formula; space group; case; measured; theory; remark; result
orthorhombic YScAlN₃; Imm2; -; -; PW91; -; hole conductivity effective mass (directional harmonic mean) 0.391 m₀
L12 AuCu₃; -; -; bulk modulus = 152 GPa; revPBE; -; incompressibility 147 GPa
orthorhombic In₂O₃; Fdd2; -; In2O3 (R-3c): volume = 12.61 Å³/atom (diffraction); PBE+D3(BJ); -; mean atomic volume 12.5 Å³ per atom
monoclinic CoAgCu₂; C2/m; +3% equibiaxial strain in (001); -; EAM (force field); -; "elastic strain energy 3.621 meV atom⁻¹; ⟨σ∥⟩ (tension positive) 1.305 GPa"
orthorhombic NaLiFe₂F₆; Amm2; -; -; LDA; -; largest local spin magnetic moment μ_spin 3.638 μ_B
monoclinic TiSiO₄; P2₁/c; -; -; r²SCAN; -; Ti-site bond length averaged over the 6 nearest neighbours 1.946 Å
trigonal ordered AlAs₀.₅Sb₀.₅; P3m1; -; -; PBEsol; -; electron effective mass 0.12 m₀
monoclinic MoReTe₄; Cm; -; -; optB88-vdW; -; mean atomic volume 27.3 Å³ per atom
monoclinic Ta₄VCN₄; Cm; +3% uniaxial deformation along [001], cell otherwise fixed; -; r²SCAN; -; "N(E) within ~0.2 eV of EF 0.387 states/eV per atom; elastic strain energy 16.15 meV atom⁻¹; uniaxial stress σ (positive in tension) 16.09 GPa"
orthorhombic BaPbZr₂O₆; Amm2; external pressure of 9 GPa; -; PBE; -; hole conductivity effective mass (directional harmonic mean) 1.599 m₀
trigonal Zn₃S₂Se; P3m1; +2.4% equibiaxial strain in (112̄0); -; PBE; -; "lattice parameter a 3.975 Å; lattice constant c 9.837 Å; ρ 4.271 g/cm3; mean distance to the closest neighbouring atom 2.404 Å; shortest center-to-vertex distance in the Se coordination polyhedron 2.457 Å; d_max from Se to its first coordination shell 2.524 Å"
rhombohedral Ta₂NbMoC₄; R3m; -; -; PET-OMat-S (machine-learned potential); without LO-TO splitting; ω_max(Γ) 650 cm-1